Simulation summary

cotunnite-type tin dichloride (Pnma, no. 62) | r2SCAN0 | volume 28 Å³/atom; vs experiment: volume 26.49 Å³/atom (diffraction)